When vanadium cobalt antimonide (V$_4$Co$_5$Sb$_5$) in I-4, tetragonal is calculated with r2SCAN, the calculated band gap is 0.9 eV.
We ran HSE06 on Mn$_2$CrSiS$_6$ in R3, rhombohedral (on the lattice of Mn2CrGeS6) and found that its net magnetic moment is 1.2 μB/atom.
When tantalum(IV) selenide in R-3m, rhombohedral (+0.8% uniaxial strain along [1-100]) is calculated with vdW-DF2, the volume is 26 Å³/atom. In the lab, unstrained TaSe2 (P63/mmc) shows a volume of 21.58 Å³/atom (diffraction).
When C6H5IN2 in P-1 is calculated with MGGAC (remark: doubtful), the mean electron effective mass is 5.52 m_e.
When IrTe$_6$Br$_3$ in R-3c, rhombohedral (+0.75% uniaxial strain along [0001]) is calculated with rev-vdW-DF2, the calculated smallest direct gap is 1.079 eV.
When Gd2Zn2In in P4/mbm is calculated with HSE12s, the net magnetic moment is 3.1 μB/atom.
We ran PBEsol+D3 on Rb2SrF2I2 in I4/mmm and found that its bulk modulus is 25 GPa.
We ran r2SCAN on barium strontium cobalt oxide (BaSrCo$_2$O$_6$) in P4/mmm, tetragonal (started as P4/mmm) and found that its net magnetic moment is 0.6 μB/atom.
When Cs$_2$AgAuCl$_5$F in Fmm2, orthorhombic is calculated with ωB97X, the calculated smallest direct gap is 6.627 eV.
When Ca$_5$Pt$_2$Sn intermetallic in I4/mcm, tetragonal is calculated with PBEsol, the elastic constant C33 is 55.08 GPa, the elastic constant C44 is 24.76 GPa, the Poisson's ratio (Hill average) is 0.291, the longitudinal speed of sound in a polycrystal is 3.595 km/s, the transverse speed of sound in a polycrystal is 1.951 km/s and the elastic Debye temperature is 216.7 K.
We ran rev-vdW-DF2 on MgSn3O4 in P4mm and found that its mean electron effective mass is 0.49 m_e.
When elemental iron in Fm-3m, cubic (spins parallel) is calculated with PBEsol+SOC, the density of states within about 0.4 eV of the Fermi level is 1.650 states/eV per atom and the largest spin moment on one atom is 0.003 μB. In experiments on Fe (fcc, Fm-3m), the ordered moment is 0.7 μB (for Fe, metastable fcc phase).